{"compound": "Cs3MnH5", "space_group": "I4/mcm, #140", "system": "neutral manganese vacancy, supercell size: 36 atoms", "method": "GGA-PBEsol", "remark": "doubtful", "theoretical widest gap in the density of states around E_F [eV]": 0.314}
{"compound": "Mg6S5Se", "space_group": "C2/m, #12", "system": "tellurium dopant on a selenium site, 1-in-6 replacement", "method": "evGW@r2SCAN", "theoretical widest gap in the density of states around E_F [eV]": 4.079, "theoretical gap between the highest occupied and lowest unoccupied levels [eV]": 4.079}
{"compound": "MgCd2S2Se", "space_group": "Cm, #8", "system": "neutral sulfur vacancy (site 1 of 4), supercell size: 36 atoms", "method": "r²SCAN", "theoretical widest gap in the density of states around E_F [eV]": 2.192, "theoretical gap between the highest occupied and lowest unoccupied levels [eV]": 2.192}
{"compound": "Cs2Bi2O5", "space_group": "P1, #1", "method": "MS0", "theoretical widest gap in the density of states around E_F [eV]": 1.756, "theoretical gap between the highest occupied and lowest unoccupied levels [eV]": 1.756}
{"compound": "Ga8Te3SeS4", "space_group": "P1, #1", "system": "neutral gallium self-interstitial, supercell size: 32 atoms", "method": "HSE06+D3(BJ)", "theoretical widest gap in the density of states around E_F [eV]": 1.458, "theoretical gap between the highest occupied and lowest unoccupied levels [eV]": 0.000}
{"compound": "In3GaAs4", "space_group": "Pm, #6", "system": "phosphorus dopant on an arsenic site (site 4 of 4), 1-in-16 replacement", "method": "PBE0+SOC", "theoretical widest gap in the density of states around E_F [eV]": 0.947, "theoretical gap between the highest occupied and lowest unoccupied levels [eV]": 0.947, "expt.": "undoped In3GaAs4 (alloy, F-43m): band gap 0.57 eV (13 K, photoluminescence)"}
{"compound": "Rb2ZnAsH", "space_group": "P21/m, #11", "method": "HSE06", "theoretical widest gap in the density of states around E_F [eV]": 2.228, "theoretical gap between the highest occupied and lowest unoccupied levels [eV]": 2.228}
{"compound": "α-SnS", "system": "arsenic dopant on a sulfur site, 1-in-16 replacement", "method": "HSE06", "theoretical widest gap in the density of states around E_F [eV]": 0.907, "theoretical gap between the highest occupied and lowest unoccupied levels [eV]": 0.000, "expt.": "undoped SnS (Pnma): band gap 1.1 eV"}
{"compound": "Ba3AlN3", "space_group": "P63/m, #176", "system": "neutral aluminum vacancy, supercell size: 42 atoms", "method": "DD-r2SCANH", "theoretical widest gap in the density of states around E_F [eV]": 1.466, "theoretical gap between the highest occupied and lowest unoccupied levels [eV]": 1.466, "net magnetic moment of the simulation cell (spin only) [μB]": 3, "highest spin moment of any atom [μB]": 0.851}
{"compound": "BaLaNO", "space_group": "Pmc21, #26", "system": "neutral oxygen vacancy, supercell size: 32 atoms", "method": "r2SCAN+D3(BJ)-ATM", "remark": "doubtful: it relaxed to a cell whose proportions differ from the given one's by over 8%", "theoretical widest gap in the density of states around E_F [eV]": 0.779, "theoretical gap between the highest occupied and lowest unoccupied levels [eV]": 0.418}
{"compound": "M-YTaO4", "space_group": "C2/c, #15", "system": "bismuth dopant on a tantalum site, 1-in-4 replacement", "method": "r2SCAN+rVV10", "theoretical widest gap in the density of states around E_F [eV]": 2.747, "theoretical gap between the highest occupied and lowest unoccupied levels [eV]": 2.747, "expt.": "undoped YTaO4 (C2/c): band gap 5.0 eV (transmittance)"}
{"compound": "TiSi7C8", "space_group": "Cm, #8", "system": "phosphorus dopant on a carbon site (site 6 of 8), 1-in-16 replacement", "method": "r2SCAN+rVV10", "theoretical widest gap in the density of states around E_F [eV]": 1.464, "theoretical gap between the highest occupied and lowest unoccupied levels [eV]": 0.000}
{"compound": "AuInCr4S8", "space_group": "F-43m, #216", "system": "neutral sulfur vacancy (next to 3 Cr and 1 In), supercell size: 28 atoms", "method": "r²SCAN", "theoretical widest gap in the density of states around E_F [eV]": 0.605, "theoretical gap between the highest occupied and lowest unoccupied levels [eV]": 0.605}
{"compound": "Mg3CdSe4", "space_group": "P-43m", "method": "HSE06", "theoretical widest gap in the density of states around E_F [eV]": 3.003, "theoretical gap between the highest occupied and lowest unoccupied levels [eV]": 3.003}
{"compound": "InAl5As5Sb", "space_group": "Pm, #6", "system": "silicon dopant on an arsenic site (site 2 of 5), 1-in-20 replacement", "method": "HSE06", "theoretical widest gap in the density of states around E_F [eV]": 1.081, "theoretical gap between the highest occupied and lowest unoccupied levels [eV]": 0.000}
{"compound": "YSc3Al2N6", "space_group": "P2/m, #10", "system": "neutral aluminum vacancy, supercell size: 24 atoms", "method": "HISS", "remark": "doubtful", "theoretical widest gap in the density of states around E_F [eV]": 0.762}